First-principles data

crystal; space group; system; measured; method; remark; result
AgCu2AsS4; I-42m, no. 121; interstitial H atom, in the growth that favours it most; -; r2SCAN with HSE06 band edges; further charges may be stable; "formation energy (charge +1, Fermi level at VBM) 1.03 eV; formation energy (charge 0, Fermi level at VBM) 1.73 eV; formation energy (charge -1, Fermi level at VBM) 2.36 eV"
Ba2GeTe2Se2 (001) surface; P21/m, no. 11; terminated by Ba over Te, from the bulk band edges; -; HSE; -; electron affinity (EA) 2.45 eV
La2ScAlO6; P21/c, no. 14; Sc vacancy, in the growth that favours it most; -; r2SCAN with HSE06 band edges; further charges may be stable; energy of defect formation with the Fermi level at the gap centre -0.43 eV
CaSn2F6 (010) surface; P-1, no. 2; terminated by F over SnF; -; r2SCAN+rVV10; -; surface energy σ 0.34 J/m2
Ag2In2Te3S; C2; Sn on In's site; -; r2SCAN+rVV10 with HSE06 band edges; -; "zero-phonon line for hole capture in charge state 0 0.90 eV; relaxation energy E_rel (hole capture, initial charge 0) 0.28 eV; avg. phonon energy (h⁺ capture at q = 0) 20 meV; lower-bound estimate of the Huang–Rhys parameter S for hole trapping in charge state 0 14.1; classical nonradiative hole-trapping barrier (defect charge 0 before capture) 0.35 eV; PL peak position for radiative hole capture by the 0 charge state 0.62 eV"
Rb4Zr6CCl18; C2/m; (110) surface, ending in Rb over Cl and Cl, from the bulk band edges; -; r2SCAN+rVV10; -; electron affinity (EA) 3.20 eV
kagome CoSn; -; phosphorus dissolved at low concentration; -; r²SCAN; "it replaces Sn; with a chemical potential of 0.0 eV for the replaced atom"; solution energy referenced to the solute's elemental chemical potential 0.12 eV
Lu5GaS9; P-1, no. 2; N-for-S substitution, site 2i at 0.48 0.33 0.04, in the growth that favours it most; -; r2SCAN with HSE06 band edges; -; "formation energy (charge +2, Fermi level at VBM) 2.75 eV; formation energy (charge 0, Fermi level at VBM) 3.17 eV; formation energy (charge -1, Fermi level at VBM) 3.50 eV"
Rb2Co3S4; Ibam; (110) surface, ending in half a plane of Co over 2 S and Rb; -; r²SCAN; -; perpendicular relaxation of the outermost cobalt atoms away from the slab's central plane -2.46 angstrom
γ-lithium iodate (010) surface; -; terminated by O over O, from the bulk band edges; -; HSE; -; valence band maximum below the vacuum level 8.40 eV
orthorhombic magnesium silicon nitride; Pna21, no. 33; neutral N vacancy, site 4a at 0.05 0.6 0.36, N-rich; -; r²SCAN; -; "unrelaxed defect formation energy 6.06 eV; net magnetic moment change Δμ 1 μB"
indium sesquioxide; Ia-3, no. 206; diffusion of the Mg_In-V_In complex, bixbyite, 4- charge state; -; r²SCAN; The guest and the vacancy have formal charges of one sign, so they may repel, and be kept together only by the definition; "energy barrier for three-dimensional migration 1.98 eV; max. ETS over solute jumps 1.54 eV"
Cu2SiSeS2; Imm2; Si vacancy; -; r2SCAN with HSE06 band edges; further charges may be stable; "number of unpaired electrons (q = 0) 0.00; number of unpaired electrons (q = -1) 3; number of unpaired electrons (q = -2) 0.00"
LaOS; Cmce, no. 64; -; volume = 19.43 Å³/atom (diffraction); r²SCAN; -; cell volume per atom 19.6 Å³/atom
Ti3AlC; Pm-3m, no. 221; neutral Ti vacancy, Ti-rich; -; r²SCAN; -; defect formation energy 2.97 eV
Sc4ZrO (100) surface; C2/c, no. 15; terminated by Sc over Zr; -; r²SCAN; -; workfunction 3.33 eV